Computed values

PdPt2Ta3 (P4/mmm); SOGGA11; formation energy: -0.59 eV/atom
AlYZn2 (Fm-3m); PET-OMAD-S (machine-learned potential); longitudinal speed of sound in a polycrystal: 4.390 km/s; transverse speed of sound in a polycrystal: 2.166 km/s; elastic Debye temperature: 277.4 K
B7N5P2 (R3m), +1.5% equibiaxial strain in (11-20), other strain components zero; PBEsol; density of states within about 0.4 eV of the Fermi level: 0.072 states/eV per atom; energy relative to the unstrained cell: 7.399 meV/atom; mean in-plane stress, positive in tension: 10.73 GPa
CaZnSSe (R3m); LDA; calculated smallest direct gap: 1.508 eV
AuBa2CoN (P4/mmm); PET-OMat-S (machine-learned potential); bulk modulus: 62 GPa
Cs2Te3 (Cmc2_1), uniaxial [100] strain of -2%; AM05; hole mass (harmonic mean over directions): 1.102 m_e
D024 Pd3Zr (P6_3/mmc); LDA; volume: 15.2 Å³/atom [experiment: volume 15.74 Å³/atom (diffraction)]
In2S3Se3Zr2 (Pm); PBEsol; lowest optical phonon at the zone centre (negative if imaginary): 49.28 cm⁻¹